We ran r²SCAN on Fe13Ge3 (#221) and found that its mean linear CTE at 300 K is 12.6 10⁻⁶/K, its average linear CTE (300–1000 K) is 13.1 10⁻⁶/K, its mean linear CTE at 300 K (full QHA) is 13.3 10⁻⁶/K, its electronic contribution to the thermal expansion coefficient is -0.2 10⁻⁶/K, its mode-averaged Grüneisen parameter ⟨γ⟩ at T = 300 K is 1.78 and its rate of pressure rise with temperature at constant volume at 300 K is 5.7 MPa/K.

We ran r2SCAN+rVV10 on rocksalt lead selenide and found that its mean linear CTE at 300 K is 20.0 10⁻⁶/K, its mode-averaged Grüneisen parameter ⟨γ⟩ at T = 300 K is 2.33, its rate of pressure rise with temperature at constant volume at 300 K is 3.3 MPa/K, its volumetric expansion from zero-point vibrations relative to the static lattice is 0.35 % of volume, its equilibrium volume at 300 K is 29.49 Å³/atom and its crystal density (300 K) is 8.06 g/cm^3. Experiment gives it a linear thermal expansion coefficient of 19.4 10⁻⁶/K (295 K), a Grüneisen parameter of 1.65 (NaCl type), a volume of 28.45 Å³/atom (120 K, diffraction) and a density of 8.1 g/cm³ (300 K).

When Al4CO4 (aluminum tetraoxycarbide) (#36) is calculated with r²SCAN, the mean linear CTE at 300 K is 1.9 10⁻⁶/K, the average linear CTE (300–1000 K) is 3.7 10⁻⁶/K, the mean linear CTE at 300 K (full QHA) is 1.9 10⁻⁶/K, the mode-averaged Grüneisen parameter ⟨γ⟩ at T = 300 K is 0.35, the rate of pressure rise with temperature at constant volume at 300 K is 0.75 MPa/K and the volumetric expansion from zero-point vibrations relative to the static lattice is 0.76 % of volume.

We ran r²SCAN on PdNi3Si4 (#11) and found that its mean linear CTE at 300 K is 9.8 10⁻⁶/K, its mean linear CTE at 300 K (full QHA) is 10.3 10⁻⁶/K, its electronic contribution to the thermal expansion coefficient is 0.1 10⁻⁶/K, its mode-averaged Grüneisen parameter ⟨γ⟩ at T = 300 K is 1.73, its rate of pressure rise with temperature at constant volume at 300 K is 5.0 MPa/K and its volumetric expansion from zero-point vibrations relative to the static lattice is 0.59 % of volume.

When VTa2O6 (#136) is calculated with r2SCAN+U, the mean linear CTE at 300 K is 4.1 10⁻⁶/K, the average linear CTE (300–1000 K) is 5.2 10⁻⁶/K, the mean linear CTE at 300 K (full QHA) is 4.2 10⁻⁶/K, the mode-averaged Grüneisen parameter ⟨γ⟩ at T = 300 K is 0.93, the rate of pressure rise with temperature at constant volume at 300 K is 2.5 MPa/K and the volumetric expansion from zero-point vibrations relative to the static lattice is 0.50 % of volume.